First-principles data

## K2PdSe2 (Immm), electrons
HSE06 with spin–orbit coupling results
largest ratio of power factor to scattering time at 300 K: 24 ×10¹⁰ W/(m K² s)
largest ratio of power factor to scattering time at 600 K: 48 ×10¹⁰ W/(m K² s)
largest ratio of power factor to scattering time at 900 K: 70 ×10¹⁰ W/(m K² s)

## Ba3NbAs3O (Pnma)
r²SCAN+rVV10 results
As a-axis RMS displacement at 298 K: 0.115 Å
As rms displacement from equilibrium along b, ⟨u_b²⟩^(1/2), at 298 K: 0.115 Å
rms displacement of As along c at 298 K: 0.114 Å
O a-axis RMS displacement at 298 K: 0.094 Å
O rms displacement from equilibrium along b, ⟨u_b²⟩^(1/2), at 298 K: 0.110 Å
rms displacement of O along c at 298 K: 0.112 Å

## KCoPO4·H2O (Pc)
r²SCAN+U and HSE06 results
remark: signs depend on the cell's orientation
piezoelectric constant e11: -0.35 C/m²
piezoelectric constant e12: -0.11 C/m²
piezoelectric constant e13: -0.31 C/m²
piezoelectric constant e15: -0.13 C/m²
piezoelectric constant e24: -0.04 C/m²
piezoelectric constant e26: 0.15 C/m²

## RbSbS2 (#2), electron carriers
HSE06 with spin–orbit coupling results
thermoelectric power (TEP) at 600 K with doping of 1e+18 per cubic centimetre: -706 μV K⁻¹
thermoelectric power (TEP) at 600 K with doping of 1e+19 per cubic centimetre: -508 μV K⁻¹
thermoelectric power (TEP) at 600 K with doping of 1e+20 per cubic centimetre: -310 μV K⁻¹
thermoelectric power (TEP) at 600 K with doping of 1e+21 per cubic centimetre: -119 μV K⁻¹

## BaCaMgAs2 (#36)
HSE06 with spin–orbit coupling results
Seebeck coefficient along a at zero doping and T = 600 K: -835 μV K⁻¹
Seebeck coefficient along a at zero doping and T = 900 K: -600 μV K⁻¹
intrinsic Seebeck coefficient along the b axis at 600 K: -178 μV K⁻¹
intrinsic Seebeck coefficient along the b axis at 900 K: -173 μV K⁻¹
intrinsic c-axis thermopower at 600 K: 637 μV K⁻¹
intrinsic c-axis thermopower at 900 K: 418 μV K⁻¹

## Pd7Cu (Fm-3m)
r2SCAN meta-GGA results
ΔE_f: 0.0 eV atom⁻¹

## Ge4Se3S (#31), hole-type charge carriers
r²SCAN with spin–orbit coupling results
remark: The undoped crystal's own electrons and holes change the coefficient by 10 μV/K or more up to 10¹⁸ per cm³ at 900 K, and the second set's often at heavier doping and lower temperature too. Those values hang on the gap, and on giving electrons and holes the same relaxation time. r2SCAN usually makes a gap too narrow. HSE06 gives these bands a gap of 1.11 eV
thermoelectric power (TEP) at 900 K with doping of 1e+18 per cubic centimetre: 454 μV K⁻¹
thermoelectric power (TEP) at 900 K with doping of 1e+19 per cubic centimetre: 494 μV K⁻¹
thermoelectric power (TEP) at 900 K with doping of 1e+20 per cubic centimetre: 304 μV K⁻¹
thermoelectric power (TEP) at 900 K with doping of 1e+21 per cubic centimetre: 136 μV K⁻¹

## ditungsten nitride (W2N) (#194)
r2SCAN meta-GGA results
SC gap: 0.50 meV
relative spread of the superconducting gap: 50 %
London length λ_L: 45 nm
ξ: 140 nm
electronic heat capacity coefficient renormalised by electron-phonon coupling: 6.1 mJ/(K² mol of formula units)
D(E_F) including both spins: 0.54 per eV per atom

## LiBrO4·3H2O (P63mc), holes
HSE06 with spin–orbit coupling results
thermoelectric power (TEP) at 300 K with doping of 1e+18 per cubic centimetre: 730 μV K⁻¹
thermoelectric power (TEP) at 300 K with doping of 1e+19 per cubic centimetre: 532 μV K⁻¹
thermoelectric power (TEP) at 300 K with doping of 1e+20 per cubic centimetre: 333 μV K⁻¹
thermoelectric power (TEP) at 300 K with doping of 1e+21 per cubic centimetre: 131 μV K⁻¹

## tungsten telluride (WTe2) (#160)
r²SCAN and r²SCAN+rVV10 results
remark: signs depend on the cell's orientation
Pockels tensor component r33 (electronic part): 1.92 pm/V
Pockels tensor component r22 (electronic part): 0.36 pm/V
Pockels tensor component r51 (electronic part): 0.16 pm/V
Pockels tensor component r13 (electronic part): 0.07 pm/V

## orthorhombic LuFeO3
r²SCAN+U results
remark: without LO-TO splitting
maximum zone-center phonon frequency (no LO-TO splitting): 650 1/cm
observed: highest zone-centre phonon 654 cm⁻¹ (Raman scattering)

## wurtz-stannite Ag2CdSiS4, hole-type charge carriers
HSE06 with spin–orbit coupling results
thermoelectric power (TEP) at 300 K with doping of 1e+18 per cubic centimetre: 512 μV K⁻¹
thermoelectric power (TEP) at 300 K with doping of 1e+19 per cubic centimetre: 316 μV K⁻¹
thermoelectric power (TEP) at 300 K with doping of 1e+20 per cubic centimetre: 143 μV K⁻¹
thermoelectric power (TEP) at 300 K with doping of 1e+21 per cubic centimetre: 53 μV K⁻¹

## MgMo2O4 (#227), at 300 K
r²SCAN+U results
κ_lat: 31 W m-1 K-1
κ_L (isotopically pure): 33 W m-1 K-1
κ_ph with boundary scattering for 100 nm grains: 13 W m-1 K-1
lattice contribution to the thermal diffusivity: 12 mm²/s
heat capacity at constant volume (C_v): 2.59 MJ/(m³ K)
heat-capacity-weighted anharmonic linewidth (% of frequency): 0.50

## Bi2CuTiO6 (#14)
r2SCAN meta-GGA results
remark: has imaginary modes; without LO-TO splitting
maximum zone-center phonon frequency (no LO-TO splitting): 656 1/cm

## Ag2Hf(PO4)2 (#147), electron carriers
HSE06 with spin–orbit coupling results
thermoelectric power (TEP) at 600 K with doping of 1e+18 per cubic centimetre: -516 μV K⁻¹
thermoelectric power (TEP) at 600 K with doping of 1e+19 per cubic centimetre: -320 μV K⁻¹
thermoelectric power (TEP) at 600 K with doping of 1e+20 per cubic centimetre: -142 μV K⁻¹

## Ca6Co(CN2)2N3 (#18)
r2SCAN meta-GGA results
rms atomic displacement of calcium per Cartesian direction at 298 K: 0.089 Å
rms atomic displacement of cobalt per Cartesian direction at 298 K: 0.082 Å
rms atomic displacement of carbon per Cartesian direction at 298 K: 0.093 Å
rms atomic displacement of nitrogen per Cartesian direction at 298 K: 0.102 Å